Calculated properties

Within LAK, Ga substituting for Si in tetragonal silicon disulfide (No. 122) (1 in every 8 substituted) (remark: doubtful: the moment doesn't fit the electron count, so bands are partly filled on this k-mesh) is found to have a calculated widest gap near the Fermi level of 3.709 eV and a calculated gap between filled and empty levels of 0.000 eV.
Within evGW@r2SCAN, Ir substituting for Ca in CaV2O5 (P21/m) (1 in 4) is found to have a calculated widest gap near the Fermi level of 1.904 eV and a calculated gap between filled and empty levels of 1.904 eV.
Within HISS, Ag3CsF6 (No. 1) is found to have a calculated widest gap near the Fermi level of 3.069 eV and a calculated gap between filled and empty levels of 0.000 eV.
Within DFT-HSE06, a neutral Te vacancy (site 2 of 5) in ordered Mg0.4Cd0.6Te (No. 8) (calculated in a cell of 30 atoms) is found to have a calculated widest gap near the Fermi level of 2.226 eV and a calculated gap between filled and empty levels of 2.226 eV. Measurements on Mg0.4Cd0.6Te (alloy, F-43m) find a band gap of 2.35 eV (film, 5 K).
Within DFT (LDA), Se substituting for Cl in AgCl2Li (No. 122) (1 in every 16 substituted) is found to have a calculated widest gap near the Fermi level of 1.883 eV and a calculated gap between filled and empty levels of 0.143 eV.
Within DFT-HSE06, a neutral Zn vacancy in YIrZn4 (F-43m) (24-atom cell) is found to have a calculated widest gap near the Fermi level of 0.859 eV and a calculated gap between filled and empty levels of 0.000 eV.
Within DFT (LDA), Bi2Co2ScTa (No. 31) is found to have a calculated widest gap near the Fermi level of 0.751 eV and a calculated gap between filled and empty levels of 0.751 eV.
Within HSE06+D3(BJ), epsilon-indium monoselenide (No. 187) is found to have a calculated widest gap near the Fermi level of 1.139 eV and a calculated gap between filled and empty levels of 1.139 eV. When it is measured, the band gap is 1.31 eV (4 K, near-band-edge photoluminescence peak).
Cl substituting for O (2-fold site) in glaserite-type Rb1.5Na0.5RuO4 (1 in every 24 substituted) was studied in DFT-HSE06 (remark: doubtful), where its calculated widest gap near the Fermi level equals 2.352 eV and its calculated gap between filled and empty levels equals 2.352 eV.
Si substituting for Fe in rhombohedral bismuth ferrite (No. 161) (1 in every 6 substituted) was studied in DFT-HSE06 (remark: doubtful), where its calculated widest gap near the Fermi level equals 1.353 eV.
GeRhTe (No. 61) was studied in r2SCAN+D3(BJ)-ATM+SOC, where its calculated widest gap near the Fermi level equals 0.375 eV and its calculated gap between filled and empty levels equals 0.375 eV.
Within DD-r2SCANH, a neutral H interstitial in Rb2PdSSe (Cmc21) (30-atom cell) (remark: doubtful: a hybrid seldom loses a moment, so this one has probably kept a false state from its start) is found to have a calculated widest gap near the Fermi level of 1.767 eV, a calculated gap between filled and empty levels of 0.000 eV, a net spin moment of the cell of 0.000 μB and a largest spin moment on one atom of 0.000 μB.
Within DD-RSH-CAM, V substituting for Cr in SrCrO4 (I41/a) (1 in 4) is found to have a calculated widest gap near the Fermi level of 2.850 eV, a calculated gap between filled and empty levels of 2.247 eV, a net spin moment of the cell of 1 μB and a largest spin moment on one atom of 0.337 μB. Measurements on undoped SrCrO4 (monazite-type, P21/c) find a band gap of 2.45 eV (optical absorption).
Within DFT-HSE06, CLiO2 (No. 14) is found to have a calculated widest gap near the Fermi level of 5.678 eV and a calculated gap between filled and empty levels of 5.678 eV.
Within DFT-HSE06, a neutral Te vacancy (site 2 of 4) in ordered Cd0.8Zn0.2Se0.2Te0.8 (No. 8) (calculated in a cell of 30 atoms) is found to have a calculated widest gap near the Fermi level of 1.919 eV and a calculated gap between filled and empty levels of 1.919 eV.
Within DFT-PBEsol, a neutral Ga vacancy (site 2 of 2) in Al3Ga2InP6 (No. 156) (calculated in a cell of 48 atoms) (remark: doubtful: the moment doesn't fit the electron count, so bands are partly filled on this k-mesh) is found to have a calculated widest gap near the Fermi level of 0.879 eV and a calculated gap between filled and empty levels of 0.000 eV.